Computed values

We ran HSE12s on Bi substituting for Si (site 7 of 7) in Sn8Si7C (P1) (1 in 14) and found that its density of states within about 0.4 eV of the Fermi level is 0.126 states/eV per atom. We ran HSE on tetragonal tungsten digermanide (I4/mmm) and found that its density of states within about 0.4 eV of the Fermi level is 0.154 states/eV per atom. We ran WC on a copper dopant on a gold site (site 4 of 4) in triclinic Ca3Au8Si3 (P-1) (1 in every 16 substituted) and found that its density of states within about 0.4 eV of the Fermi level is 0.359 states/eV per atom. When a neutral silver-site vacancy in tetragonal Sc2Zr2Ag (I4/mmm) (25 atoms/cell) is calculated with MS-B86bl, the density of states within about 0.4 eV of the Fermi level is 1.280 states/eV per atom. We ran GGA-PBEsol on a strontium dopant on a calcium site (7-fold site) in trigonal calcium digermanide (P-3m1) (1 in every 12 substituted) and found that its density of states within about 0.4 eV of the Fermi level is 0.229 states/eV per atom. We ran r²SCAN+rVV10 on an iridium dopant on a ruthenium site in tetragonal Ru2CoNi2Al5 (P4/mmm) (1 in every 8 substituted) and found that its density of states within about 0.4 eV of the Fermi level is 0.391 states/eV per atom, its spin polarisation near the Fermi level is 7.95 %, its net spin moment of the cell is 2.081 μB and its largest spin moment on one atom is 0.732 μB. When a neutral Al vacancy (4-fold site) in BaZnAl3 (I4mm) (45-atom cell) is calculated with r²SCAN+SOC, the density of states within about 0.4 eV of the Fermi level is 0.333 states/eV per atom. When a neutral O interstitial in SrIn5 (P6/mmm) (36-atom cell) is calculated with HSE (remark: doubtful), the density of states within about 0.4 eV of the Fermi level is 0.427 states/eV per atom. We ran HISS on a gold dopant on a silver site in tetragonal Zr2AgSe4 (I41/amd) (1 in every 4 substituted) and found that its density of states within about 0.4 eV of the Fermi level is 0.362 states/eV per atom. We ran GGA-PBEsol on a neutral tin-site vacancy (site 2 of 2) in orthorhombic Ni3Ag3Sn2 (Pmm2) (32 atoms/cell) and found that its density of states within about 0.4 eV of the Fermi level is 0.660 states/eV per atom. When Mg substituting for Ca in Ca3YAu4 (Im-3m) (1 in 12) is calculated with HSE, the density of states within about 0.4 eV of the Fermi level is 0.552 states/eV per atom. We ran GGA-PBEsol on orthorhombic Mg2Ag5Cu (Pbam) and found that its density of states within about 0.4 eV of the Fermi level is 0.289 states/eV per atom. We ran r²SCAN on a neutral rhodium-site vacancy in tetragonal LaRhSi3 (I4mm) (25 atoms/cell) and found that its density of states within about 0.4 eV of the Fermi level is 0.335 states/eV per atom. We ran GGA-PBEsol on monoclinic Ba12Sr10CaMg (C2/m) (remark: doubtful: it relaxed to a cell whose proportions differ from the given one's by over 8%) and found that its density of states within about 0.4 eV of the Fermi level is 1.467 states/eV per atom and its energy of mixing from Ba6Sr5Ca and Ba6Sr5Mg in the Immm structure is 2.777 meV/atom. When a nickel dopant on an iron site in tetragonal FePd3 (I4/mmm) (1 in every 8 substituted) is calculated with r²SCAN, the density of states within about 0.4 eV of the Fermi level is 0.746 states/eV per atom, the spin polarisation near the Fermi level is -40.95 %, the net spin moment of the cell is 31.02 μB and the largest spin moment on one atom is 3.549 μB. We ran HSE12s on cubic Zr6In2N (Fm-3m) and found that its density of states within about 0.4 eV of the Fermi level is 0.829 states/eV per atom. We ran r²SCAN on orthorhombic Hf3MnN (Cmcm) and found that its density of states within about 0.4 eV of the Fermi level is 0.793 states/eV per atom. We ran GGA-PBEsol on neutral nitrogen in an interstitial position in tetragonal Nb4AlB (P4/mcc) (24 atoms/cell) and found that its density of states within about 0.4 eV of the Fermi level is 0.522 states/eV per atom. When CaFeO3 (Pnma) is measured, the ordered moment is 3.5 μB (for Fe, the larger of two Fe moments, in a spiral model, at 15 K, by neutron diffraction, on a powder). We ran r²SCAN on perovskite calcium ferrate(IV) (Pnma) and found that its density of states within about 0.4 eV of the Fermi level is 0.184 states/eV per atom, its spin polarisation near the Fermi level is 6.72 % and its largest spin moment on one atom is 3.259 μB. When a neutral gallium-site vacancy (5-fold site) in tetragonal CaPtPdGa2 (P4/nmm) (30 atoms/cell) is calculated with HSE, the density of states within about 0.4 eV of the Fermi level is 0.338 states/eV per atom. We ran HSE on orthorhombic Pd8GaGe2 (Immm) and found that its density of states within about 0.4 eV of the Fermi level is 0.250 states/eV per atom. When Si5C (P-6m2) is calculated with AM05, the density of states within about 0.4 eV of the Fermi level is 0.152 states/eV per atom. When a neutral molybdenum-on-hafnium antisite defect in rhombohedral Hf2MoFe3 (R-3m) (24 atoms/cell) is calculated with HSE (remark: not the ground state), the density of states within about 0.4 eV of the Fermi level is 0.456 states/eV per atom, the spin polarisation near the Fermi level is 38.11 %, the net spin moment of the cell is 26.11 μB and the largest spin moment on one atom is 2.989 μB. When cubic ScCo4Al (F-43m) is calculated with HSE (remark: doubtful: the cells may be in different spin or electronic states, so their differences needn't come from the stated change), the density of states within about 0.4 eV of the Fermi level is 0.359 states/eV per atom, the spin polarisation near the Fermi level is -7.82 % and the largest spin moment on one atom is 1.903 μB.